Compound, Space group, System, Functional, Volume [Å³/atom], experimental value
Sn5S2SeTe2, R-3m, +0.8% biaxial strain in the (0001) plane, PET-OMAD-S (machine-learned potential), 27, -
In2Al2P3Sb, "R3m, rhombohedral", -, MACE-MPA-0 (machine-learned potential), 25, -
Ta5VPtSb, "Pmm2, orthorhombic", -, GGA-PBEsol, 17, -
K2NiF4-type Ca2SiO4, "I4/mmm, tetragonal", at 8 GPa, PET-OMat-S+D3(BJ) (machine-learned potential), 10, Ca2SiO4 (P21/c) at ambient pressure: volume = 12.32 Å³/atom (diffraction)